DFT results

Ga7As4Sb3 (R3m, no. 160), under 8 GPa by r2SCAN (remark: without LO-TO splitting) → maximum zone-center phonon frequency (no LO-TO splitting) 299 cm-1
cadmium chloride (CdCl3) (C2, no. 5) by PBEsol → crystal density 2.818 g/cm^3, mean NN distance 2.392 Å, lattice parameter a 11.84 Å, b lattice parameter 6.094 Å, lattice parameter c 8.701 Å, conventional unit cell angle β 124.8 deg
Pd-Al compound PdAl2 (Fm-3m, no. 225) by r2SCAN → formation enthalpy -0.64 eV atom⁻¹
Ir5Pt (Cmmm), +1% biaxial strain in the (001) plane by PET-MAD-S 1.6 (machine-learned potential) → strain energy Es 4.317 meV atom⁻¹, average in-plane stress (tensile positive) 4.744 GPa
Au-Sn-Bi compound AuSn2Bi (C2/m, no. 12) by r2SCAN → density of states within about 0.4 eV of the Fermi energy 0.488 states/eV per atom, highest zone-center phonon frequency of the computed cell 119.0 cm-1
Ga2SeTe2 (Cc, no. 9), ε_biax = -1% in the (010) plane by r2SCAN → strain energy Es 1.158 meV atom⁻¹, average in-plane stress (tensile positive) -0.620 GPa
fluorite-type MgF2 by optB88-vdW → energy relative to the rutile phase 119.2 meV atom⁻¹
SrZrO2Te (P4mm, no. 99) by PET-OMAD-S (machine-learned potential) → Hill-averaged shear modulus GH 27.45 GPa, Young's modulus E in the Hill approximation 74.51 GPa, C11 166.8 GPa, C12 61.33 GPa, C13 66.58 GPa, C33 92.29 GPa
Ta3W2Cu (P4/mmm) by SOGGA → density of states within about 0.2 eV of the Fermi energy 0.923 states/eV per atom
Rb3SbTe3 (R3m), on the lattice of Cs3SbTe3 by LDA → calculated smallest direct gap 0.893 eV
BiSe2S3F (P1) by r2SCAN+D3(BJ) → formation enthalpy -0.48 eV atom⁻¹
La6AlInC2 (Fm-3m) by r2SCAN (remark: doubtful: the cell and its end members may not have kept one structure) → ΔH_mix relative to La3AlC (Pm-3m) and La3InC (Pm-3m) 0.531 meV atom⁻¹
V-Ir-Co compound VIrCo (P63/mmc, no. 194) by PBEsol+DMFT → calculated band-gap energy 0.00 eV
Hf3GeSn2 (P3m1, no. 156) by optB88-vdW (remark: without LO-TO splitting) → maximum zone-center phonon frequency (no LO-TO splitting) 208 cm-1
L12 TiIr3, ε_biax = -1% in the (001) plane by OFR2 → density of states within about 0.2 eV of the Fermi energy 0.661 states/eV per atom, avg. Fermi velocity vF 4.910 10⁵ m/s, strain energy Es 4.449 meV atom⁻¹, average in-plane stress (tensile positive) -4.902 GPa
BaPbTi2O6 (P4mm) by PBEsol → volume per atom 12.4 Å³/atom
CdZnSSe (P-4m2, no. 115) by N12 (remark: doubtful) → static εr 10.1
titanium nitride (Ti4N) (Pm-3m, no. 221) by r2SCAN → isotropic Poisson ratio (VRH) 0.275, longitudinal sound speed in the polycrystalline material 7.746 km/s, transverse wave speed cT in a polycrystalline solid 4.314 km/s, Debye temperature derived from elastic moduli 587.3 K
V-Rh compound VRh3 (P63/mmc, no. 194) by PBEsol → volume per atom 13.2 Å³/atom [expt.: VRh3 (Pm-3m): volume = 13.66 Å³/atom (diffraction)]
fluorite-type BaF2, initial space group C2/m by r2SCAN → Hill-averaged shear modulus GH 25.80 GPa, Young's modulus E in the Hill approximation 67.97 GPa, C11 95.12 GPa, C12 45.52 GPa, C44 26.48 GPa [expt.: shear modulus = 25.1 GPa (fluorite), Young's modulus = 65.6 GPa (295 K, Hill average of single-crystal elastic constants), C11 = 91.99 GPa (single crystal, 298 K), C12 = 40 GPa (CaF2 type, single crystal, 298 K), C44 = 26 GPa (300 K)]
barium magnesium arsenide (Ba2MgAs2) (Cmc21, no. 36) by MACE-MPA-0 (machine-learned potential) → Hill-averaged shear modulus GH 18.29 GPa, Young's modulus E in the Hill approximation 46.31 GPa, isotropic Poisson ratio (VRH) 0.266, longitudinal sound speed in the polycrystalline material 3.580 km/s, transverse wave speed cT in a polycrystalline solid 2.021 km/s, Debye temperature derived from elastic moduli 208.0 K
NbNi5 (P-62m) by PET-OMat-S (machine-learned potential) → volume per atom 11.9 Å³/atom
gallium aluminum nitride (GaAl4N5) (I4/m, no. 87), under uniaxial strain of +1.5% in the [001] direction by DD-r2SCANH → calculated smallest direct gap 5.831 eV
Hg3Se2Te (P3m1) by PBEsol+U+D4 → C44 11.40 GPa, isotropic Poisson ratio (VRH) 0.381, longitudinal sound speed in the polycrystalline material 2.895 km/s, transverse wave speed cT in a polycrystalline solid 1.269 km/s, Debye temperature derived from elastic moduli 137.3 K
Sc2SiO5 (Cmc21, no. 36) by r2SCAN (remark: without LO-TO splitting) → maximum zone-center phonon frequency (no LO-TO splitting) 1018 cm-1
manganese chromium sulfide (MnCr2S4) (P-1, no. 2), at the lattice parameters of MnCr2Se4 by PET-OMat-S (machine-learned potential) (remark: doubtful) → highest zone-center phonon frequency of the computed cell 294.9 cm-1
molybdenum vanadium selenide (MoVSe4) (P-6m2, no. 187), at the lattice parameters of MoVS4 by HISS → largest atomic spin magnetic moment 1.309 Bohr magnetons
Ti-Pd-Sn compound Ti6PdSn2 (P-62m, no. 189) by HSE06 → density of states within about 0.2 eV of the Fermi energy 0.634 states/eV per atom
BaZn2Ge2 (Fmmm) by PBEsol (remark: doubtful: it relaxed to a cell whose proportions differ from the given one's by over 8%) → calculated band-gap energy 0.00 eV
stannite Ag2CoSnS4 by HSE06 → net spin moment 0.00 Bohr magnetons per atom
L10 FePt (P4/mmm, no. 123) by PBEsol+DMFT → largest lasting magnetic moment of any d shell in the paramagnetic regime 2.670 Bohr magnetons, largest equal-time local magnetic moment of any d shell 2.872 Bohr magnetons
Ru4CN2O (P2/m, no. 10) by PBEsol (remark: without LO-TO splitting) → maximum zone-center phonon frequency (no LO-TO splitting) 552 cm-1